Calculated properties

SrMnPbBi (space group I4/mmm, #139) was studied in LDA (remark: not the ground state), where its enthalpy of formation equals -0.08 eV atom⁻¹.

LiCdAuSn (space group F4̄3m, #216) was studied in PBEsol, where its enthalpy of formation equals -0.29 eV atom⁻¹.

ZnGa₂S₄ (space group R3m, #160) was studied in rev-vdW-DF2, where its enthalpy of formation equals -0.71 eV atom⁻¹.

W₂CrTeO₁₂ (space group Imm2, #44) was studied in PBEsol, where its enthalpy of formation equals -1.63 eV atom⁻¹.

GaTaS₂Se₂ (space group Pm, #6) was studied in PET-OMat-S (machine-learned potential) (remark: doubtful: it includes the strain energy of another functional's geometry), where its enthalpy of formation equals -0.64 eV atom⁻¹.

antiperovskite Sc₃InN was studied in PET-OMat-S (machine-learned potential), where its enthalpy of formation equals -1.15 eV atom⁻¹.

MnMoGe₂ (space group P2₁, #4) was studied in revPBE (remark: doubtful: it includes the strain energy of another functional's geometry), where its enthalpy of formation equals -0.10 eV atom⁻¹.

In experiments on LiBF4 (P3121), the formation enthalpy is -1839 kJ/mol (298 K, reaction calorimetry). Within LAK, LiBF4 (space group Cmcm) (remark: doubtful: it includes the strain energy of another functional's geometry) is found to have an enthalpy of formation of -3.16 eV atom⁻¹.

Within r2SCAN, MgHgZn2S4 (space group P3m1) (P3m1 order with 10% unlike pairs) is found to have an enthalpy of formation of -0.92 eV atom⁻¹.

VNiSi (space group P6̄2m, #189) was studied in PET-OMat-S (machine-learned potential) (remark: not the ground state), where its enthalpy of formation equals -0.55 eV atom⁻¹.

Within LDA, Al2B2N3P (space group Pmm2) (remark: doubtful: it includes the strain energy of another functional's geometry) is found to have an enthalpy of formation of -0.63 eV atom⁻¹.

Li₂AgF₆ (space group P4₂/mnm, #136) was studied in SevenNet-0 (machine-learned potential), where its enthalpy of formation equals -1.76 eV atom⁻¹.